| formula | space group | case | theory | V/N [A^3/atom] | measured |
|---|---|---|---|---|---|
| thortveitite-type indium pyrosilicate | - | at 6 GPa | PET-OMAD-S (machine-learned potential) | 11.6 | In2Si2O7 (C2/m) at ambient pressure: volume = 11.89 Å³/atom (300 K, diffraction) |
| Cu2In2SeS3 | No. 5 | - | r2SCAN+D3(BJ)-ATM | 21.7 | - |
| hcp scandium | No. 194 | - | PBE | 24.6 | volume = 25.00 Å³/atom (diffraction) |
| alpha-gallium mononitride | - | - | r²SCAN | 11.4 | volume = 11.52 Å³/atom (diffraction) |
| caesium copper trichloride | No. 194 | - | MACE-MPA-0 (machine-learned potential) | 28.4 | CsCuCl3 (P6122): volume = 26.94 Å³/atom (diffraction) |
| Pt | Fm-3m | - | r²SCAN | 15.3 | volume = 15.08 Å³/atom (diffraction) |
| Ta2Nb3TiC6 | No. 6 | -2.4% uniaxial strain along [010] | r²SCAN | 10.9 | - |
| TiSiC2 | No. 186 | +2% biaxial strain in the (0001) plane | PET-OMAD-S (machine-learned potential) | 11.9 | - |